First-principles data

compound, symmetry, system, experiment, theory, remark, V/N [Å3/atom]
barium zinc oxide Ba2ZnO3, #71, "ε_[100] = -1%, uniaxial", unstrained Ba2ZnO3 (C2/c): volume 17.36 Å³/atom (diffraction), PBEsol+D3(BJ), -, 16.7
La4Pb2O, I4/mmm, -1.2% uniaxial strain along [100], -, DFT-PBEsol, -, 29.0
HI, #225, under an applied pressure of 1.5 GPa, HI (C2/c) at ambient pressure: volume 28.91 Å³/atom (diffraction), r²SCAN+rVV10, -, 17.9
TiRuO4, C2/m, -, -, SevenNet-0 (machine-learned potential), -, 12.6
V2RhPt intermetallic, #123, -, -, DFT-r2SCAN, -, 13.7
Se, #136, -, "Se (P21/c): volume 29.25 Å³/atom (150 K, diffraction)", r²SCAN+D3(BJ), "doubtful: the k-mesh, or the interpolation on it, may be too coarse", 26.6
In2Sn7, P-31m, -, -, DFT-r2SCAN, -, 27.3
thallium iron fluoride Tl2FeF5, #123, -, -, DFT-HSE06, -, 20.0
Ti2Al3Pt3 intermetallic, #166, -, -, PET-OMat-S (machine-learned potential), -, 15.5
C10H10F6IN2P, #12, (100)-plane biaxial strain: -1.5%, "unstrained C10H10F6IN2P (C2/m): volume 12.51 Å³/atom (240 K, diffraction)", PET-OMAD-S+D3(BJ) (machine-learned potential), -, 11.3
Hf2OF5, Immm, -, -, DFT-PBEsol, -, 17.0
hafnium tin platinum selenide HfSnPt2Se8, #12, -, -, rev-vdW-DF2, -, 23.2
palladium lead antimonide Pd5PbSb, #123, -, -, DFT-PBEsol, -, 17.4
Co2Ni3Pt5Cu6 intermetallic, #1, "ordered, space group P1, 41% unlike pairs", -, DFT-r2SCAN, -, 12.6
Si3GeSn2, #156, (0001)-plane biaxial strain: -2%, -, PET-OMat-S (machine-learned potential), -, 25.1
Hf5MoCo4, P4/mmm, -, -, PET-OMat-S (machine-learned potential), -, 16.2
Cr2Ru3Rh3Hg4 intermetallic, #47, -, -, MACE-MPA-0 (machine-learned potential), -, 16.0
cesium lead mercury chloride Cs2PbHgCl6, #139, -, -, PET-OMat-S (machine-learned potential), -, 34.3
TiMo intermetallic, #12, -, -, DFT-HSE06, -, 15.8
Ba4AsS3, #221, (111)-plane biaxial strain: +2.4%, -, PET-MAD-S 1.6 (machine-learned potential), -, 35.1
rock-salt YN, -, "ε_[001] = +0.75%, uniaxial", unstrained YN (Fm-3m): volume 14.65 Å³/atom (diffraction), MACE-MPA-0 (machine-learned potential), -, 14.9
La3RuPb intermetallic, #221, -, -, DFT-HSE06, -, 32.4
uranium cadmium oxide UCd2O5, #15, (001)-plane biaxial strain: +3%, -, PET-MAD-S 1.6 (machine-learned potential), -, 14.8
Ge2SiC, #160, -, -, PET-OMAD-S (machine-learned potential), -, 15.9
MnAl2TiO6, R3, -, -, HISS, not the ground state, 9.4
barium iridium oxide Ba2IrO4, #139, (001)-plane biaxial strain: -2%, -, PET-OMat-S (machine-learned potential), -, 15.5
cobalt chromium gallium oxide Co2CrGaO6, #146, (0001)-plane biaxial strain: -0.8%, -, MACE-MPA-0 (machine-learned potential), -, 9.6
IrFeZn6 intermetallic, #25, -, -, r²SCAN+rVV10, not the ground state, 13.3
CO2, #60, under an applied pressure of 3 GPa, "CO2 (Pa-3) at ambient pressure: volume 14.82 Å³/atom (150 K, diffraction)", r²SCAN+D3(BJ), -, 11.8
In4As3Sb, #160, -, -, GFN1-xTB (tight binding), -, 29.7
Xe, #225, under an applied pressure of 4 GPa, -, CHGNet 0.3.0+D3(BJ) (machine-learned potential), -, 53.8
SnSi8C, R3m, -2.4% uniaxial strain along [11-20], -, HSEsol, -, 18.8